{"formula": "Ge2SeSn2Te3", "sg": "No. 139", "xc": "PET-OMAD-S (machine-learned potential)", "heat of formation [eV atom⁻¹]": -0.20}
{"formula": "AuCo4Ta", "sg": "No. 216", "xc": "MACE-MPA-0 (machine-learned potential)", "heat of formation [eV atom⁻¹]": -0.10}
{"formula": "CHgTi2", "sg": "No. 166", "xc": "RPA@PBEsol", "remark": "doubtful: it includes the strain energy of another functional's geometry", "heat of formation [eV atom⁻¹]": -0.66}
{"formula": "CoFe2Ni9", "sg": "No. 123", "xc": "r²SCAN", "remark": "doubtful: it includes the strain energy of another functional's geometry", "heat of formation [eV atom⁻¹]": -0.07}
{"formula": "As2LaLi3", "sg": "No. 164", "xc": "PBEsol", "heat of formation [eV atom⁻¹]": -1.03}
{"formula": "B2 AsU", "xc": "MACE-MPA-0 (machine-learned potential)", "heat of formation [eV atom⁻¹]": -0.56, "measured": "AsU (Fm-3m): formation enthalpy -234.3 kJ/mol (298.15 K, National Bureau of Standards selected thermochemical value)"}
{"formula": "Ru3Al2B2", "sg": "Cmmm", "xc": "optB88-vdW", "heat of formation [eV atom⁻¹]": -0.41}
{"formula": "La2InSi2", "sg": "C2/m", "xc": "MS0", "remark": "doubtful: it includes the strain energy of another functional's geometry", "heat of formation [eV atom⁻¹]": -0.53}
{"formula": "BrInSe", "sg": "No. 186", "xc": "LDA", "heat of formation [eV atom⁻¹]": -0.79}
{"formula": "O3SiZn", "sg": "No. 63", "xc": "vdW-DF", "heat of formation [eV atom⁻¹]": -2.17, "measured": "O3SiZn (phase not stated): formation enthalpy -1260 kJ/mol, or -2.612 eV/atom (298 K)"}
{"formula": "CNb2STe", "sg": "No. 156", "xc": "rev-vdW-DF2", "heat of formation [eV atom⁻¹]": -0.82}
{"formula": "LaAuAl", "sg": "C2/m", "xc": "HSE06", "heat of formation [eV atom⁻¹]": -0.70}
{"formula": "FeIn5Pd4", "sg": "No. 123", "xc": "LDA", "remark": "doubtful: it includes the strain energy of another functional's geometry", "heat of formation [eV atom⁻¹]": -0.37}
{"formula": "Mo4Ir", "sg": "I4/m", "xc": "PBEsol", "heat of formation [eV atom⁻¹]": 0.07}
{"formula": "Cl6GaRu", "sg": "No. 148", "xc": "HSE06", "heat of formation [eV atom⁻¹]": -0.83}
{"formula": "Ir3Pb2Sc2", "sg": "No. 160", "xc": "MACE-MPA-0 (machine-learned potential)", "heat of formation [eV atom⁻¹]": -0.42}